Computed values

At the DFT-PBEsol level, Pt₂AuGa₂ (P4/mbm, tetragonal) shows an atomic volume of 15.5 Å³/atom. According to DFT-r2SCAN, Ga₂Al₃P₄As (Imm2, orthorhombic) has an atomic volume of 20.8 Å³/atom. According to DFT-r2SCAN, CoNi3Cu2 (P-3m1) has an atomic volume of 10.9 Å³/atom. According to DFT-r2SCAN, Si₃Te₄ (C2/m, monoclinic) has an atomic volume of 26.3 Å³/atom. At the DFT-PBEsol level, Nb₆Mo₅Ti (Immm, orthorhombic) shows an atomic volume of 16.3 Å³/atom. According to DFT-PBEsol, Co₃RhCu₄Al₈ (Imm2, orthorhombic) has an atomic volume of 12.4 Å³/atom. At the DFT-r2SCAN level, GaIn₄AsPSb₃ (Pm, monoclinic) shows an atomic volume of 30.7 Å³/atom. According to DFT-HSE06, V₃RuTe₆ (R3̄, rhombohedral) (remark: not the ground state) has an atomic volume of 24.3 Å³/atom. At the DFT-PBEsol level, chalcopyrite silver aluminum selenide shows an atomic volume of 24.1 Å³/atom. In experiments on AgAlSe2 (I-42d), the volume is 23.83 Å³/atom (diffraction). At the DFT-r2SCAN level, Co2NiAl3 (Cmmm) shows an atomic volume of 11.6 Å³/atom. According to DFT-PBEsol, Ag₄Al₃ (C2/m, monoclinic) has an atomic volume of 16.1 Å³/atom. According to SevenNet-0 (machine-learned potential), La₃RhNi₂Sn₃ (P6̄2m, hexagonal) has an atomic volume of 22.6 Å³/atom. According to Stillinger-Weber (force field), CdHg5Se6 (P31m) has an atomic volume of 28.1 Å³/atom. According to DFT-PBEsol, Pd₇Au₅ (C2/m, monoclinic) has an atomic volume of 15.6 Å³/atom. At the MACE-MPA-0 (machine-learned potential) level, BaCaZnNSb (P2₁/m, monoclinic) shows an atomic volume of 25.4 Å³/atom. At the MACE-MPA-0 (machine-learned potential) level, Zr2In (C2/m) shows an atomic volume of 22.5 Å³/atom. According to r²SCAN+D4, Ba₂Ag₂S₂Se (C2/m, monoclinic) has an atomic volume of 28.2 Å³/atom. At the r²SCAN+D3(BJ) level, GeS₂ (germanium disulfide) (P4₂/nmc, tetragonal) shows an atomic volume of 22.1 Å³/atom. Experimentally, GeS2 (I-42d) has a volume of 22.88 Å³/atom (diffraction). At the DFT-PBEsol level, In₂Al₃P₄Sb (R3m, rhombohedral) shows an atomic volume of 24.0 Å³/atom. According to SevenNet-l3i5+D3(BJ) (machine-learned potential), orthorhombic antiperovskite Sr₃SiO has an atomic volume of 25.2 Å³/atom. Experiment gives it a volume of 25.54 Å³/atom (diffraction). At the DFT-PBEsol level, ScInN₂ (P3m1, trigonal) shows an atomic volume of 14.6 Å³/atom. At the DFT-PBEsol level, HfZr7Fe2Ni2As4 (Cm) shows an atomic volume of 17.1 Å³/atom. At the PBEsol+D3(BJ) level, Cs5CuBi2 (R-3m) shows an atomic volume of 40.5 Å³/atom. At the PET-OMat-S (machine-learned potential) level, UWB₄ (Cmmm, orthorhombic) shows an atomic volume of 10.5 Å³/atom.